Simulation summary

With PBEsol, we obtain for TaNb3N4 (space group Cm, monoclinic) a mean atomic volume of 10.7 Å³/atom.
With PBEsol, we obtain for CuAg3Si2Se6 (space group P1) a mean atomic volume of 23.0 Å³/atom.
Calculations on NiAgAu2In2 (space group P3m1, trigonal) with HSE06 yield a mean atomic volume of 17.8 Å³/atom.
With HSE06, we obtain for LaPdCuZn (space group R3m) a mean atomic volume of 20.5 Å³/atom.
With r2SCAN, we obtain for Nb2MoAu2 (space group I4/mmm, tetragonal) an elastic stiffness coefficient c33 of 284.4 GPa, an elastic stiffness coefficient c44 of 67.10 GPa, a VRH Poisson's ratio of 0.346, a polycrystalline P-wave velocity of 4.770 km/s, a transverse wave speed c_T in a polycrystalline solid of 2.316 km/s and an elastic Debye temperature θ_D of 300.5 K.
With PBEsol, we obtain for monoclinic hafnium oxide (space group P2_1/c, monoclinic) (-2.25% biaxial strain in the (001) plane) an average ε_∞ of 4.895 and a long-wavelength index of refraction (isotropic average) of 2.212. When HfO2 (monoclinic, P21/c) is measured, the refractive index is 1.88 (film, at 630 nm, sputtered 120 min, 410 nm thick, spectrophotometry). When unstrained HfO2 (phase not stated) is measured, the electronic permittivity is 4 (refractive index squared).
Calculations on iron diboride (space group Pmmn, orthorhombic) with optPBE-vdW yield an average DOS within approximately ±0.2 eV of the Fermi level of 0.315 states/eV per atom.
With HISS, we obtain for C6H4F8N2O6 (space group P-1) (at 2 GPa) (remark: doubtful) a hole effective mass (harmonic mean over directions) of 4.223 m₀.
With HSE06, we obtain for RuGaH6 (space group R-3, rhombohedral) (remark: doubtful: it relaxed to a cell whose proportions differ from the given one's by over 8%) a net magnetic moment μ of 0.12 μB per atom.
With optB86b-vdW, we obtain for Sr3NbFe2O9 (space group P-3m1, trigonal) a net magnetic moment μ of 0.42 μB per atom.
With r2SCAN+rVV10, we obtain for Sr2Pd2TeSeO12 (space group C2, monoclinic) a computed minimum vertical band gap of 2.088 eV.
Calculations on 3R-CuCNS with MS2 yield a mean atomic volume of 17.2 Å³/atom. Measurements on CuCNS (Pbca) find a volume of 16.53 Å³/atom (diffraction).
With r2SCANh, we obtain for MgCdZn2S4 (space group I-42m, tetragonal) (+0.75% biaxial strain in the (001) plane) a computed energy gap of 3.18 eV.
With PET-OMat-S (machine-learned potential), we obtain for Ta4Nb2C3 (space group P3m1, trigonal) a min. optical phonon freq. at Γ (imag. as negative) of 45.34 cm⁻¹.
With BEEF-vdW, we obtain for Ti2Cu4Ni2B (space group I4/mmm) an enthalpy of formation of 0.01 eV atom⁻¹.
With r2SCAN, we obtain for NbCrIr6 (space group P4/mmm, tetragonal) a density ρ of 18.69 g/cm^3, an average nearest-neighbor distance of 2.706 Å, an a-axis length of 5.467 Å, a c-axis length of 3.858 Å and an average Nb-site bond length (12 nearest neighbors) of 2.748 Å.